Computed values

1. CaTiF6 (space group Fm-3m, no. 225), +2% strain along the [110] axis, no transverse cell relaxation: N12 mean electronic relative permittivity 2.067, long-wavelength refractive index (mean over directions) 1.438
2. FrAgF5 (space group C2/m, no. 12): r²SCAN (remark: without LO-TO splitting) highest zone-center phonon frequency 602 cm⁻¹
3. RuCd2 (space group P4/mmm, no. 123): PBEsol+SOC net magnetic moment 0.10 μB per atom
4. HfNbMo (space group Imma): r2SCAN+SOC volume 18.8 Å³ per atom
5. LiLa2NbO6 (space group P21/c), +0.5% biaxial strain in the (001) plane: PBEsol static dielectric constant 34.7
6. TiHfSb (space group I4/mmm, no. 139), in the unit cell of TiTaSb: vdW-DF3-opt2 density of states within about 0.2 eV of the Fermi level 0.997 states/eV per atom
7. PtCo3 (space group Pm-3m, no. 221): WC density of states within about 0.2 eV of the Fermi level 1.198 states/eV per atom, mean Fermi velocity 3.297 10⁵ m/s, spin polarisation near the Fermi level -67.09 %, shear modulus (Hill average) 117.6 GPa, Young's modulus (Hill average) 304.8 GPa, elastic constant C11 336.6 GPa
8. Li2TeI6 (space group R-3, no. 148): r2SCAN+D3(BJ) lowest optical phonon at the zone centre (negative if imaginary) 51.85 cm⁻¹
9. Mg4SSe3 (space group Pm-3m, no. 221): PET-OMAD-S (machine-learned potential) volume 19.5 Å³ per atom
10. Ru4AlGe3 (space group Im-3m, no. 229): LDA bulk modulus 250 GPa
11. Ga2Al2N3As (space group Pm, no. 6): LDA density of states within about 0.4 eV of the Fermi level 0.035 states/eV per atom
12. Y3InN (space group Pm-3m, no. 221), (001) in-plane biaxial strain of +0.75%: HSE06 density of states within about 0.2 eV of the Fermi level 0.357 states/eV per atom, energy relative to the unstrained cell 1.586 meV/atom, mean in-plane stress, positive in tension 1.505 GPa
13. Rb3BAs2 (space group C2/c), +3.6% shear strain between [001] and [010]: PBEsol static dielectric constant 9.3
14. TiW2Sn (space group Ama2): SevenNet-0 (machine-learned potential) volume 16.9 Å³ per atom
15. Cd5S3Se2 (space group I-4m2), +2% uniaxial strain along [001]: PBEsol (remark: without LO-TO splitting) highest zone-center phonon frequency 281 cm⁻¹
16. Zr2PdSi2 (space group P4/mbm, no. 127): PBEsol bulk modulus 164 GPa
17. Zr3TiC (space group Pm-3m): LDA volume 17.9 Å³ per atom
18. Pd5Sn (space group C2/m, no. 12), (010) in-plane biaxial strain of +1.5%: PET-OMat-S (machine-learned potential) (remark: without LO-TO splitting) highest zone-center phonon frequency 192 cm⁻¹
19. FeCu2Sn4 (space group I4/mmm): LDA density of states within about 0.2 eV of the Fermi level 0.486 states/eV per atom
20. LiZnAs (space group F-43m), on the lattice of LiZnP: GW (G0W0@PBE) computed smallest direct gap 2.158 eV [expt.: unstrained LiZnAs (F-43m): band gap 1.51 eV]
21. La2Rh2Ag (space group P2/m, no. 10), (001) in-plane biaxial strain of +2.4%: r²SCAN longest distance from La to its first shell of neighbours 2.926 Å, strain normal to the (001) plane -2.090 %
22. GaAlSb2 (space group R3m, no. 160): PBEsol volume 29.3 Å³ per atom
23. Ca2LaS3 (space group P-3m1, no. 164): BLYP density of states within about 0.2 eV of the Fermi level 0.317 states/eV per atom
24. Y2CuGa (space group Fm-3m, no. 225): HISS volume 22.2 Å³ per atom
25. LaAg5F8 (space group I-4m2): PET-MAD-S 1.6 (machine-learned potential) shear modulus (Hill average) 7.66 GPa, Young's modulus (Hill average) 22.17 GPa, elastic constant C11 79.38 GPa, elastic constant C12 54.12 GPa, elastic constant C13 64.89 GPa, elastic constant C33 118.2 GPa
26. Cd5S3Te2 (space group Imm2, no. 44): r²SCAN hole mass (harmonic mean over directions) 0.459 m_e
27. AlAs (space group P4_2/mnm, no. 136), ε_[110] = -2.4%, uniaxial: M11 computed band gap 5.99 eV [expt.: unstrained AlAs (F-43m): band gap 2.16 eV (298 K)]
28. NbNi3 (space group Pmmn), +1% uniaxial strain along [010]: r2SCAN+rVV10 volume 12.0 Å³ per atom [expt.: unstrained NbNi3 (Pmmn): volume 12.32 Å³/atom (diffraction)]
29. cubic SrF2 (space group Fm-3m, no. 225): PBEsol volume 16.0 Å³ per atom [expt.: volume 15.54 Å³/atom (diffraction)]
30. Ta2Nb4C3N3 (space group P3m1): MACE-MPA-0 (machine-learned potential) lowest optical phonon at the zone centre (negative if imaginary) 68.16 cm⁻¹
31. HfSnO4 (space group Cmmm): r²SCAN mean electronic relative permittivity 4.177, long-wavelength refractive index (mean over directions) 2.044
32. BeZn3Te4 (space group P-4m2, no. 115), (100) in-plane biaxial strain of -2.4%: PBEsol volume 25.6 Å³ per atom